Simulation summary

| crystal | space group | method | volume [Å³ per atom] | observed |
|---|---|---|---|---|
| CrMnTe2 | P-3m1 | DFT-PBE | 23 | - |
| ordered W$_{0.5}$Mo$_{0.5}$Si$_2$ | No. 123 | PET-MAD-S 1.6 (machine-learned potential) | 13 | - |
| ordered Hf$_{0.75}$Zr$_{0.25}$O$_2$ | No. 38 | PET-MAD-S 1.6 (machine-learned potential) | 11 | - |
| yttrium scandium nitride (YSc$_4$N$_5$) | No. 87 | DFT-r2SCAN | 12 | - |
| α-Zr | - | MEAM (force field) | 23 | volume = 23.28 Å³/atom (diffraction) |
| aluminum antimonide (AlSb) | - | PBE+D3(BJ) | 29 | volume = 28.86 Å³/atom (diffraction) |
| lithium tantalum niobium oxide (Li$_2$TaNbO$_6$) | No. 148 | SevenNet-l3i5 (machine-learned potential) | 11 | - |
| Sr$_4$Sn$_2$BiSbP$_4$ | No. 107 | r2SCAN+SOC | 29 | - |
| Re$_2$SbS$_2$ | No. 11 | DFT-PBE | 19 | - |
| Fe | No. 225 | SevenNet-0 (machine-learned potential) | 11 | Fe (Im-3m): volume = 11.76 Å³/atom (298 K, diffraction) |
| ordered Sn$_{0.25}$Si$_{0.25}$Ge$_{0.5}$ | No. 25 | PET-OMAD-S (machine-learned potential) | 25 | - |
| Ca$_3$Ag$_3$SbPAs | No. 174 | PET-OMAD-S+D3(BJ) (machine-learned potential) | 20 | - |